compound; space group; case; functional; remark; result; observed
NiB; P63/mmc; -; GGA-PBEsol; -; "a-axis length 3.343 Å; c-axis length 3.444 Å; density 6.925 g/cm3; mean distance to the closest neighbouring atom 1.918 Å; shortest bond length from Ni to its first coordination sphere 2.113 Å; longest Ni–X distance (X = first-shell neighbor) 2.113 Å"; NiB (CrB type, Cmcm): density = 7.13 g/cm³
NaLiTa2O6; R32; -; GGA-PBEsol; without LO-TO splitting; highest phonon wavenumber at q = 0 (without LO–TO splitting) 929 cm⁻¹; -
ordered W0.5Mo0.5S2; P-6m2, No. 187; under biaxial strain of +1% in the (0001) plane; GW (G0W0@LDA); -; calculated electronic band gap 1.24 eV; unstrained W0.5Mo0.5S2 (alloy, P63/mmc): band gap = 1.4 eV (photoluminescence at ambient conditions)
VW3S8; Imm2, No. 44; uniaxially strained by +0.5% along [100]; PBE+D3(BJ); -; volume per atom 17.2 A^3/atom; -
CdHf2; I4/mmm, No. 139; -; GGA-PBE; -; "density of states within about 0.2 eV of the Fermi energy 0.697 states/eV per atom; avg. Fermi velocity vF 3.287 10⁵ m/s"; -
AlCu6Ir; R-3m, No. 166; -; LDA; -; calculated electronic band gap 0.00 eV; -
simple cubic bismuth; -; -; GGA-PBEsol; -; "density of states at the Fermi level 0.556 states/eV per atom; arithmetic mean of the Voigt and Reuss shear moduli 17.66 GPa; aggregate Young's modulus Y (VRH) 47.74 GPa; second-order elastic constant C11 137.6 GPa; second-order elastic constant C12 11.59 GPa; second-order elastic constant C44 4.62 GPa"; Bi (R-3m): shear modulus = 11.9 GPa (295 K, measured on polycrystal), Young's modulus = 31.7 GPa (298 K)
Tl2ClBr; P4/mmm; -; GGA-PBEsol; -; min. optical phonon freq. at Γ (imag. as negative) 15.70 cm⁻¹; -
ZnHgS2; P-4m2; -; GGA-PBEsol; -; enthalpy of formation -0.48 eV/atom; -
SnMgO2; P4mm, No. 99; P = 2 GPa; LDA; -; calculated electronic band gap 1.13 eV; -
Ni3CoSi8; Pm-3m, No. 221; under biaxial strain of -0.5% in the (111) plane; GGA-PBE; doubtful; density of states within about 0.4 eV of the Fermi energy 0.184 states/eV per atom; -
In2GaAlO6; P-6m2; -1% biaxial strain in the (11-20) plane; LDA; -; "elastic strain energy 2.048 meV atom⁻¹; mean in-plane normal stress in the tension-positive convention -2.945 GPa"; -